{"formula": "Fe2RhCo2NiGa2", "sg": "P-4m2", "xc": "DFT-HSE06", "ΔE_f [eV per atom]": -0.5}
{"formula": "rhombohedral Sr3Ta2O8", "sg": "R-3m", "case": "+2% [1-100] uniaxial strain, lateral dimensions fixed", "xc": "DFT-r2SCAN", "mean nearest-neighbor separation [angstrom]": 1.997, "minimum distance from O to its nearest neighbors [angstrom]": 1.837, "first-shell O bond distance (max.) [angstrom]": 1.869}
{"formula": "tetragonal Ti5Fe4Au", "sg": "P4/mmm", "xc": "r²SCAN+rVV10", "DOS near E_F (about ±0.2 eV) [states/eV per atom]": 0.423}
{"formula": "orthorhombic Al2SiO5", "sg": "Cmcm", "xc": "HISS", "V/N [Å³ per atom]": 9, "expt.": "Al2SiO5 (P-1): volume = 9.19 Å³/atom (diffraction)"}
{"formula": "cubic SrZrIrAl", "sg": "F-43m", "xc": "DFT-HSE06", "average electron effective mass [m_0]": 0.27}
{"formula": "cubic LiScPdGe", "sg": "P-43m", "xc": "mBEEF", "DOS near E_F (about ±0.4 eV) [states/eV per atom]": 0.426}
{"formula": "zinc-blende BeSe", "sg": "F-43m", "xc": "GFN1-xTB (tight binding)", "V/N [Å³ per atom]": 17}
{"formula": "monoclinic CaGa4O7", "sg": "C2/c", "case": "uniaxially strained by +1% along [010]", "xc": "DFT-HSE06", "computed direct gap E_g,dir [eV]": 4.404}
{"formula": "cubic TiMnFePt", "sg": "F-43m", "xc": "DFT-r2SCAN", "remark": "doubtful", "lowest Γ-point phonon frequency excluding acoustic modes (imaginary reported as negative) [cm-1]": 171.9}
{"formula": "rhombohedral NbPtS2Se2", "sg": "R3m", "case": "at 3 GPa", "xc": "PBEsol+DMFT", "largest persistent d-electron local moment in the paramagnet [μ_B]": 0.148, "largest instantaneous d-shell moment m_inst [μ_B]": 1.706, "quasiparticle mass enhancement 1/Z": 1.078}
{"formula": "chalcopyrite zinc germanium arsenide", "sg": "I-42d", "xc": "DFT-HSE06", "unit cell dimension a [angstrom]": 5.694, "c [angstrom]": 11.21, "mass density [g cm⁻³]": 5.261, "mean nearest-neighbor separation [angstrom]": 2.446, "minimum distance from Zn to its nearest neighbors [angstrom]": 2.466, "first-shell Zn bond distance (max.) [angstrom]": 2.466, "expt.": "a = 5.672, c = 11.153 Å (chalcopyrite, 298 K), density = 5.32 g/cm³ (chalcopyrite)"}
{"formula": "monoclinic GeSSe", "sg": "P2", "xc": "HSE06+D3(BJ)", "computed energy gap [eV]": 1.0}
{"formula": "Al2Ga2S5Se", "sg": "C2", "case": "+0.75% biaxial strain in the (001) plane", "xc": "DFT-HSE06", "computed energy gap [eV]": 2.1}
{"formula": "orthorhombic Pt5Cu3", "sg": "Cmmm", "xc": "EAM (force field)", "lowest Γ-point phonon frequency excluding acoustic modes (imaginary reported as negative) [cm-1]": 63.67}
{"formula": "cubic OsGe", "sg": "P213", "xc": "DFT-HSE06", "computed energy gap [eV]": 1.0}
{"formula": "hexagonal HfZrAl", "sg": "P63/mmc", "xc": "DFT-HSE06", "bulk modulus B_0 [GPa]": 113}
{"formula": "CuAl6", "sg": "I4/mmm", "case": "-2.25% biaxial strain in the (001) plane", "xc": "SevenNet-0 (machine-learned potential)", "V/N [Å³ per atom]": 15}
{"formula": "monoclinic SnCu2SbBi2", "sg": "Cm", "xc": "PET-MAD-S 1.6 (machine-learned potential)", "V/N [Å³ per atom]": 25}
{"formula": "Ba3As2S8", "sg": "P-3m1", "xc": "DFT-r2SCAN", "ΔE_f [eV per atom]": -1.3}
{"formula": "orthorhombic Co3Si", "sg": "Cmcm", "xc": "DFT-HSE06", "remark": "doubtful: it relaxed to a cell whose proportions differ from the given one's by over 8%", "V/N [Å³ per atom]": 12}
{"formula": "rhombohedral NiSnBi", "sg": "R-3m", "xc": "r²SCAN+rVV10", "DOS near E_F (about ±0.2 eV) [states/eV per atom]": 0.331}
{"formula": "orthorhombic SrSn3Ti4O12", "sg": "Amm2", "case": "at 16 GPa", "xc": "evGW0@PBEsol", "computed energy gap [eV]": 2.8}
{"formula": "orthorhombic Ti2I5Br", "sg": "Amm2", "case": "(001)-plane biaxial strain: +3%", "xc": "rev-vdW-DF2", "strain energy [meV atom⁻¹]": 5.791, "average of the two in-plane principal stresses (tension taken as positive) [GPa]": 1.026}
{"formula": "rhombohedral NaScBi2O6", "sg": "R3", "xc": "DFT-HSE06", "V/N [Å³ per atom]": 14}
{"formula": "rhombohedral CoNiGeSi3", "sg": "R3m", "xc": "DFT-r2SCAN", "DOS near E_F (about ±0.2 eV) [states/eV per atom]": 0.190, "G_VRH [GPa]": 72.36, "isotropic Young's modulus in the Voigt–Reuss–Hill (VRH) scheme [GPa]": 188.8, "elastic tensor component C11 [GPa]": 276.7, "elastic tensor component C12 [GPa]": 114.1, "elastic tensor component C13 [GPa]": 99.01}
{"formula": "triclinic C8H8N18O8", "sg": "P-1", "case": "+2% biaxial strain parallel to (001), zero out-of-plane strain", "xc": "HSE06+D3", "remark": "doubtful: the result may have an error that comes from the set-up or the analysis", "harmonic average of the effective mass of holes over crystal directions [m_0]": 5.538}
{"formula": "FeCo3B2", "sg": "Fmm2", "xc": "SOGGA", "DOS near E_F (about ±0.2 eV) [states/eV per atom]": 1.021, "spin polarization P close to the Fermi level [%]": -52.67, "largest local magnetic moment (spin contribution) [μ_B]": 2.182}
{"formula": "trigonal Sn3ZrS3Se5", "sg": "P3m1", "xc": "DFT-HSE06", "computed direct gap E_g,dir [eV]": 1.757}
{"formula": "rhombohedral Cd2Zn3STe4", "sg": "R3m", "case": "+4.5% [1-100]/[11-20] shear strain", "xc": "DFT-r2SCAN", "strain energy [meV atom⁻¹]": 3.305, "τ [GPa]": 0.794}
{"formula": "triclinic C6H22Br4N2Sn", "sg": "P-1", "xc": "r²SCAN+D3(BJ)", "mass density [g cm⁻³]": 2.341, "mean nearest-neighbor separation [angstrom]": 1.248, "unit cell dimension a [angstrom]": 6.771, "unit-cell parameter b [angstrom]": 7.518, "c [angstrom]": 8.357, "Br-site bond distance averaged over the first neighbor shell [angstrom]": 2.317}
{"formula": "cubic GeF4 (germanium(IV) fluoride)", "sg": "I-43m", "case": "at 2 GPa", "xc": "HSE06+D3", "computed energy gap [eV]": 7.9}
{"formula": "Lu2CrAlO6", "sg": "P4/mmm", "xc": "r²SCAN+rVV10", "remark": "not the ground state", "V/N [Å³ per atom]": 10}